Computed values

Within PET-OMAD-S (machine-learned potential), In₂Ga₂BN₅ (R3m, #160) is found to have a volume of 11.9 Å³/atom.
InSbSTe₂ (Imm2, #44) was studied in SevenNet-l3i5 (machine-learned potential), where its volume equals 29.0 Å³/atom.
Within r2SCAN, Zr₃NiGe₂Si₂ (Pmm2, #25) (pressure: 5 GPa) is found to have a volume of 16.6 Å³/atom.
Y6Si2PTe3 (C2/m) (+2% biaxial strain in the (001) plane) was studied in PBEsol, where its volume equals 26.4 Å³/atom.
Within r2SCAN, ScZr₂Au₃Al₃ (Amm2, #38) ((001) biaxial strain, ε = +1%) is found to have a volume of 18.7 Å³/atom.
Within LDA, SnH₇N₃O₃ (P2₁/c, #14) is found to have a volume of 9.8 Å³/atom.
PtIn2GeO6 (R3) (+1.2% uniaxial strain along [0001]) was studied in PBEsol, where its volume equals 11.9 Å³/atom.
Experiment gives C12H11Cl3CoN6 (P-1) at ambient pressure a volume of 11.87 Å³/atom (100 K, diffraction). C₁₂H₁₁Cl₃CoN₆ (P1̄, #2) (pressure: 1 GPa) was studied in r²SCAN+D3(BJ), where its volume equals 11.0 Å³/atom.
SrPbSn₂O₆ (I4̄2m, #121) was studied in PET-MAD-S 1.6 (machine-learned potential), where its volume equals 13.4 Å³/atom.
In₄Ga₂Te₃Se₃ (P3m1, #156) ((0001) biaxial strain, ε = -1.2%) was studied in rev-vdW-DF2, where its volume equals 30.7 Å³/atom.
Within PBEsol, Ga₄AlN₂As₃ (R3m, #160) is found to have a volume of 17.6 Å³/atom.
ZrTaSi (P-62m) was studied in rev-vdW-DF2, where its volume equals 17.9 Å³/atom.
Experimentally, unstrained ZrMo2O8 (C2/c) has a volume of 13.00 Å³/atom (diffraction). Within r²SCAN+D3(BJ), zirconium(IV) molybdate (ZrMo₂O₈) (C2/m, #12) (uniaxial strain ε = -1.6% along [001]) is found to have a volume of 14.3 Å³/atom.
Within r²SCAN+rVV10, ZrSnPtS₆ (P3m1, #156) is found to have a volume of 21.5 Å³/atom.
In experiments on C4H8N2O4 (C2/m) at ambient pressure, the volume is 9.35 Å³/atom (diffraction). C4H8N2O4 (C2/m) (at 2 GPa) was studied in HSE06+D3, where its volume equals 8.6 Å³/atom.
Ag2CuSn (P3m1) was studied in LDA, where its volume equals 17.0 Å³/atom.
La₅SbBi₄ (I4/m, #87) was studied in PBEsol, where its volume equals 34.8 Å³/atom.
Within BLYP, NbW₄Mo₅ (P4/mmm, #123) is found to have a volume of 16.7 Å³/atom.
Within PET-OMat-S (machine-learned potential), Ta2PtSiGe (I4/m) is found to have a volume of 15.8 Å³/atom.
Al₄N₃As (Cm, #8) was studied in PET-OMat-S (machine-learned potential), where its volume equals 13.3 Å³/atom.
HgZn₄As₃ (R3̄m, #166) was studied in PET-OMAD-S (machine-learned potential), where its volume equals 19.6 Å³/atom.
Nb2W4Mo3 (P-3m1) was studied in PBEsol, where its volume equals 15.9 Å³/atom.
Within rev-vdW-DF2, MoSn₃Se₈ (P3m1, #156) is found to have a volume of 24.9 Å³/atom.
Experiment gives unstrained NbPd3 (I4/mmm) a volume of 15.01 Å³/atom (diffraction). D022 NbPd3 (I4/mmm) (+3% biaxial strain in the (110) plane) was studied in PET-OMAD-S (machine-learned potential), where its volume equals 15.6 Å³/atom.